cubic antiperovskite Ca3GeO (space group Pm-3m) | GGA-PBEsol | lattice constant a 4.677 Å | density 3.391 g/cm³ | mean distance to the nearest neighbour 2.532 Å | mean distance from Ge to its 12 nearest neighbours 3.307 Å; vs observed: a = 4.728 Å (diffraction)
InSb3Te6, Cl on the Te site (Cl_Te) (site 5 of 6) in a sheet, 1-in-12 replacement | LDA (remark: doubtful: it includes the strain energy of another functional's geometry) | substitution energy -0.87 eV
RuNiAl4 (space group R-3m), Pd substituting for Ru, 1 in 4 | GGA-PBEsol | density of states within about 0.4 eV of the Fermi level 0.470 states/eV per atom
hcp elemental cadmium, Sn substitutional (Sn_Cd), biaxial ε_∥ = +2% on (0001), doping level 1/36 | GGA-PBE | density of states within about 0.4 eV of the Fermi level 0.374 states/eV per atom
Al2Cu2Rh3Ni (space group Fmm2) | RPBE (remark: doubtful: it includes the strain energy of another functional's geometry) | formation energy -0.27 eV/atom
Mg2PCl (space group P-6m2), (11-20) slab, 9.0-Å-thick slab | r²SCAN | ionization energy 5.19 eV
In2PBi (space group R3m), (11-20) slab, 8.8-Å-thick slab | GGA-PBE | ionization energy 4.35 eV
LiTlGe (space group P63mc) | GGA-PBEsol | lattice constant a 4.492 Å | lattice constant c 7.401 Å | density 7.292 g/cm³ | mean distance to the nearest neighbour 2.774 Å | shortest distance between two atoms 2.747 Å
Al3Mo3Ti (space group R3), Zr on the Ti site (Zr_Ti), 1-in-5 replacement | revTPSS | density of states within about 0.4 eV of the Fermi level 0.784 states/eV per atom
chromous bromide (space group C2/m), nanosheet, layer count 4 | PBE+D3(BJ) (remark: not the ground state) | largest spin moment on one atom 3.478 μB
Al2Ga2InSb5 (space group R3m), (11-20) slab, 6.6-Å-thick slab | GGA-PBEsol | surface energy 0.56 J/m2
AlGaNAs (space group P3m1) | LDA | density of states within about 0.4 eV of the Fermi level 0.153 states/eV per atom
InAsCrO6 (space group P312) | PW91 (remark: doubtful: it includes the strain energy of another functional's geometry) | energy of mixing from In2CrO6 and As2CrO6 in the P-31m structure -25.65 meV/atom
ZnAg3 (space group P63/mmc) | MACE-MPA-0 (machine-learned potential) | volume 17.1 Å³/atom
Al3Rh2Ir (space group C2/m), Ge on the Al site (Ge_Al) (next to 2 Ir and 6 Rh), 1-in-12 replacement | PET-OMAD-S (machine-learned potential) | substitution energy 1.58 eV
GaInAl2TeSe3, Sn on the Al site (Sn_Al) (next to 1 Ga and 3 Se) in a sheet, 1-in-8 replacement | PET-MAD-S 1.6 (machine-learned potential) | substitution energy 1.43 eV